rSCAN predicts that AlB2-type YB<sub>2</sub> in No. 191 (ε_[1-100] = -0.75%, uniaxial) has a volume per atom of 12.0 Å^3/atom. Experiment gives unstrained YB2 (P6/mmm) a volume of 11.98 Å³/atom (diffraction).
DFT-PBE gives rhombohedral InBN<sub>2</sub> in No. 160 a lattice constant a of 3.091 Å, a c of 15.61 Å, a crystal density of 5.923 g/cm^3 and a mean nearest-neighbour distance of 1.713 Å.
DFT-PBEsol predicts that rhombohedral Cd<sub>2</sub>Mg<sub>3</sub>S<sub>3</sub>Se<sub>2</sub> in No. 160 has an electron effective mass of 0.18 m_e.
DFT-PBE predicts that monoclinic MgZn<sub>3</sub>Se<sub>4</sub> in No. 8 has a lowest optical-branch frequency at the BZ center (negative for an imaginary mode) of 50.52 cm^-1.
PBE+D3(BJ) gives trigonal BiVC<sub>2</sub> in No. 156 a DOS within ~0.4 eV of E<sub>F</sub> of 0.423 states/eV per atom.
PBE+D3(BJ) gives hexagonal InTeCl in No. 186 a volume per atom of 30.5 Å^3/atom.
DFT (LDA) predicts that trigonal NiCuAl<sub>3</sub> in No. 156 (remark: doubtful: it includes the strain energy of another functional's geometry) has a formation energy from the elements of -0.46 eV per atom.
DFT (LDA) predicts that rhombohedral PbSnSSe in No. 160 has a formation energy from the elements of -0.32 eV per atom.
DFT-r2SCAN predicts that orthorhombic NaLiMg<sub>2</sub>F<sub>6</sub> in No. 38 (at 10 GPa) has a lattice constant a of 7.064 Å, a lattice constant b of 2.849 Å, a c of 9.145 Å, a crystal density of 3.474 g/cm^3, a mean nearest-neighbour distance of 1.955 Å and a minimum first-shell coordination distance d<sub>min</sub> of Na of 2.165 Å.
DFT-HSE06 predicts that TiO2 in Fd-3m has a calculated direct gap E<sub>g</sub>,dir of 5.033 eV. When TiO2 (anatase, I41/amd) is measured, the smallest direct gap is 3.98 eV (experiment quoted from earlier work).
DFT-PBEsol predicts that Na2NBr in P-6m2 has a volume per atom of 20.7 Å^3/atom.
LDA (VWN) gives trigonal Mo<sub>2</sub>Se<sub>3</sub>Te in No. 156 (ε<sub>biax</sub> = -0.75% in the (0001) plane) a calculated bandgap energy of 0.55 eV. In the lab, Mo2Se3Te (alloy, P63/mmc) shows an optical gap of 1.42 eV (1 layer, photoluminescence peak).
PBE+D3(BJ) predicts that InVS2Se2 in Cm, monoclinic (+2.25% [001] uniaxial strain) has a net magnetic moment μ of 0.33 μ_B/atom.
DFT (LDA) gives tetragonal Ba<sub>2</sub>ZrSnO<sub>6</sub> in No. 123 (ε<sub>biax</sub> = -2.4% in the (001) plane) a calculated direct gap E<sub>g</sub>,dir of 2.621 eV. Measurements on unstrained BaZr0.5Sn0.5O3 (alloy, Pm-3m) find a band gap of 4.2 eV (UV-vis diffuse reflectance at room temperature).
DFT-PBE gives orthorhombic HfMnZn in No. 40 a DOS within ~0.4 eV of E<sub>F</sub> of 0.982 states/eV per atom, a spin polarization near E<sub>F</sub> of -3.64 % and a maximum local spin moment of 0.834 Bohr magnetons.
PET-OMAD-S (machine-learned potential) predicts that monoclinic Na<sub>5</sub>Cl<sub>3</sub>I<sub>2</sub> in No. 12 has a volume per atom of 26.4 Å^3/atom.
MACE-MPA-0 (machine-learned potential) gives tetragonal Pd<sub>5</sub>CaSe in No. 123 a K<sub>0</sub> of 95 GPa.
DFT-PBEsol gives monoclinic MgCd<sub>2</sub>ZnS<sub>4</sub> in No. 6 (ε<sub>biax</sub> = -1.2% in the (001) plane) a lowest optical-branch frequency at the BZ center (negative for an imaginary mode) of 38.99 cm^-1, a one-third of the trace of the high-frequency dielectric tensor of 5.567 and a static refractive index n(0) averaged over directions of 2.359.
GW (G0W0@LDA) predicts that trigonal WMoS<sub>3</sub>Se in No. 156 (at 1 GPa) (remark: doubtful) has a calculated direct gap E<sub>g</sub>,dir of 2.071 eV.
DFT-r2SCAN gives tetragonal Y<sub>2</sub>Al<sub>3</sub>N<sub>5</sub> in No. 139 (remark: without LO-TO splitting) an ω<sub>max</sub>(Γ) of 887 cm^-1.
DFT-PBEsol gives NaCl-type ScS a DOS within ~0.2 eV of E<sub>F</sub> of 0.504 states/eV per atom, an average Fermi velocity of 7.559 10⁵ m/s, a modulus of rigidity (Hill average) of 60.97 GPa, a VRH-averaged elastic modulus E of 154.8 GPa, an elastic modulus C<sub>11</sub> of 276.8 GPa and an elastic modulus C<sub>12</sub> of 29.69 GPa.
CHGNet 0.3.0 (machine-learned potential) gives Na2Zn2O3 in P21/c (-1.2% biaxial strain in the (100) plane) a volume per atom of 13.2 Å^3/atom. In experiments on unstrained Na2Zn2O3 (P21/c), the volume is 12.91 Å³/atom (diffraction).
PET-OMat-S (machine-learned potential) predicts that orthorhombic Fe<sub>2</sub>CoPd in No. 47 has a formation energy from the elements of 0.00 eV per atom.
DFT-PBEsol predicts that Ru2NiCu in Cm has a DOS within ~0.2 eV of E<sub>F</sub> of 1.120 states/eV per atom and an average Fermi velocity of 2.468 10⁵ m/s.